Calculations on rhombohedral NiSi4Ti(11-20) (R-3m) (film thickness 3.7 Å) with PBE yield a calculated energy gap of 0.00 eV.
Calculations on hexagonal Rh3W(0001) (P63/mmc) (film thickness 8.7 Å) with BLYP (remark: doubtful: it includes the strain energy of another functional's geometry) yield a surface energy of 1.67 J/m².
With r²SCAN, we obtain for Li(i)[0] in triclinic O2Si (P1) (supercell of 24 atoms, under silicon-rich conditions) (remark: doubtful: it includes the strain energy of another functional's geometry) a formation enthalpy of 1.29 eV.
Calculations on a sheet of rhombohedral BiSbTe3 (R3m) (3L) with HSE06@PBE (remark: doubtful) yield an E_vac − E_VBM of 4.86 eV.
With PBE, we obtain for δ′-NNb a V/N of 10.7 Å3/atom. Experimentally, it has a volume of 10.55 Å³/atom (diffraction).
With PBEsol, we obtain for a neutral O vacancy (next to 1 Cd and 3 In) in InGaCdO4 (R3m) (28-atom cell) a calculated largest spacing between adjacent energy levels near the Fermi level of 0.936 eV and a calculated occupied-unoccupied gap of 0.936 eV.
Calculations on BiSbSe2 (P3m1) with PBE+D3 yield a calculated occupied-unoccupied gap of 0.041 eV.
Calculations on orthorhombic As2Ga3Sb(010) (Imm2) (film thickness 18.5 Å) with PET-OMAD-S (machine-learned potential) yield a surface energy of 0.65 J/m².
Calculations on H(i)[0] in monoclinic Al5BP6 (Cm) (36-site supercell, all Δμ = 0 relative to the elemental phases) with PBE+D3(BJ) (remark: doubtful: it includes the strain energy of another functional's geometry) yield a formation enthalpy of 0.10 eV.
With PBEsol, we obtain for monoclinic C4Hf2WZr(010) (C2/m) (film thickness 6.4 Å) an average nearest-neighbour interatomic distance of 2.108 angstrom, an extent of the slab's atomic coordinates along the surface normal of 4.801 angstrom and a smallest interatomic separation of 2.010 angstrom.
Calculations on rhombohedral BaPb3(0001) (R-3m) (film thickness 14.3 Å) with PBEsol yield an average DOS within approximately ±0.2 eV of the Fermi level of 0.458 states/eV per atom.
Calculations on trigonal B6N3PSb2 (P31m) with PET-OMAD-S (machine-learned potential) (remark: doubtful: the cell and its end members may not have kept one structure) yield a ΔH_mix relative to B2NP (P3m1) and B2NSb (P3m1) of 34.71 meV per atom.
With r²SCAN, we obtain for tetragonal Si2Th(110) (I41/amd) (film thickness 7.2 Å) an E_vac − EF of 3.75 eV.
With PBEsol, we obtain for I(S) in monoclinic ordered GeS0.5Te0.5 (Cm) ((100) biaxial strain ε = -2% ({0001} in hexagonal indices), 8.33% I substitution) a unit cell dimension a of 7.425 angstrom, a lattice constant b of 3.902 angstrom, a c-axis lattice parameter of 6.664 angstrom, a mean dopant–neighbour distance over the 3 closest atoms of 2.937 angstrom and a volumetric strain based on volume per atom of 2.455 %.
Calculations on orthorhombic CrO4Pb(010) (Cmmm) (film thickness 6.7 Å) with PBEsol yield a surface energy of 0.50 J/m².
With LDA, we obtain for trigonal N2TaW(11-20) (P3m1) (film thickness 4.5 Å) a surface energy of 1.76 J/m².
With PBEsol, we obtain for monoclinic Ga2S3(010) (Cc) (film thickness 12.8 Å) an electron affinity (EA) of 4.25 eV.
With r²SCAN, we obtain for rhombohedral ordered In0.5Ga0.5P (R-3m) an average DOS within approximately ±0.2 eV of the Fermi level of 0.508 states/eV per atom and a mean Fermi velocity ⟨vF⟩ of 6.894 10⁵ m/s.
With MACE-MPA-0 (machine-learned potential), we obtain for orthorhombic AlO8RhTa2 (Imm2) an incompressibility of 196 GPa.
Calculations on orthorhombic CSi3Sn2(100) (Imm2) (film thickness 11.2 Å) with PBEsol yield a calculated energy gap of 0.00 eV.
Calculations on La2OS2 (Pnma) with HSE06@PBE yield a calculated energy gap of 3.19 eV.
Calculations on tetragonal CSi5(100) (I-4m2) (3.6-Å-thick slab passivated with hydrogen) with r²SCAN yield an E_vac − E_VBM of 4.46 eV.
Calculations on V(O)[0] in calcite-type BInO3 (supercell of 40 atoms) with PBEsol yield a calculated largest spacing between adjacent energy levels near the Fermi level of 2.014 eV and a calculated occupied-unoccupied gap of 2.014 eV. In experiments on undoped BInO3 (R-3c), the band gap is 5.4 eV (powder).
With PBE, we obtain for Ge(C)[0] (site 1 of 2) in trigonal C5GeSi6 (P31m) (36-site supercell, all Δμ = 0 relative to the elemental phases) a formation enthalpy of 3.78 eV.
Calculations on trigonal ordered Cd0.5Hg0.5Te(11-20) (P3m1) (film thickness 6.9 Å) with PBEsol yield an E_vac − E_VBM of 5.30 eV.
Calculations on As(S) in a sheet of Hf3SSe5 (substitution level 1/4) with PBEsol (remark: doubtful) yield an E_vac − EF of 5.75 eV.
With r²SCAN, we obtain for a neutral Sb-on-As antisite in RuSbAs (Pmn21) (under -1% of biaxial strain in the (010) plane (on the ordered crystal's own axes), 24-atom cell) a calculated largest spacing between adjacent energy levels near the Fermi level of 0.244 eV and a calculated occupied-unoccupied gap of 0.244 eV.
With PBE+D3(BJ), we obtain for beta-N4Si3 a calculated minimum direct band gap of 4.334 eV. In experiments on N4Si3 (c (cubic), Fd-3m), the band gap is 4.8 eV.
With PET-OMat-S (machine-learned potential), we obtain for trigonal CdNiS2 (P3m1) an elastic constant C44 of 10.62 GPa and a Poisson's ratio from the Hill-averaged bulk and shear moduli of 0.387.
Calculations on orthorhombic Bi2O2Se (Fmmm) with PBEsol yield a unit cell dimension a of 5.474 angstrom, a lattice constant b of 5.481 angstrom, a c-axis lattice parameter of 12.16 angstrom, a crystal density of 9.632 g/cc, an average nearest-neighbour interatomic distance of 2.503 angstrom and an average distance from Bi to its 4 nearest neighbors of 2.313 angstrom.
With PBEsol, we obtain for the (11-20) surface of NaBiSe2 (R3m) (7.4 Å film) a surface energy of 0.19 J/m².
Calculations on tetragonal Cd3SeTe2(100) (I-4m2) (film thickness 9.0 Å) with PBEsol yield an average nearest-neighbour interatomic distance of 2.680 angstrom, an extent of the slab's atomic coordinates along the surface normal of 7.289 angstrom and a smallest interatomic separation of 2.580 angstrom.